Simulation summary

α-Bi
functional: r2SCAN+rVV10
cell volume per atom: 35.5 Å³/atom
experimental value: volume 34.99 Å³/atom (4 K, diffraction)

RbVF3 (R-3m)
functional: r2SCAN+rVV10
calculated E_gap: 2.50 eV

monoclinic Mn3O2F2 (C2/m)
functional: r2SCAN+U
ΔH_f: -2.26 eV/atom

LiAgGeO3 (P21)
functional: DFT-PBE
calculated minimum direct band gap: 1.18 eV

tetragonal TiTa3C4 (I4/mmm), ion: Cu, by: interstitial
functional: the learned potential PET-MAD (on structures that it relaxed and DFT didn't)
MLIP-predicted E_m(Cu_i): 2.35 eV

OII-HfO2
functional: DFT-PBE
net magnetization: 0.00 μB per atom

cubic TiNi2Be (Fm-3m)
functional: DFT-r2SCAN
mass density: 6.50 g/cm3
cohesive energy E_c: 4.85 eV/atom
N(E_F): 0.65 per eV per atom

monoclinic La2LuAlO6 (C2/m)
functional: DFT-r2SCAN
electronic dielectric permittivity ε_el (r2SCAN meta-GGA): 4.45

trigonal CsCr3O8 (P-3)
functional: DFT-r2SCAN
mass density: 3.53 g/cm3
cohesive energy E_c: 4.89 eV/atom

orthorhombic Cs3Li2Mn3Se6 (F222)
functional: DFT-r2SCAN
remark: the magnetic order is undecided
net magnetization: 1.00 μB per atom

tetragonal BaMn2SbP (I4mm)
functional: DFT-r2SCAN
maximum altermagnetic spin splitting: 0.38 eV
average altermagnetic spin splitting: 0.116 eV
energy by which the lowest altermagnetic ordering is favored over its best non-AM competitor: 16.3 meV per magnetic atom

hexagonal YbMgSn (P63mc)
functional: DFT-r2SCAN
compression modulus: 44 GPa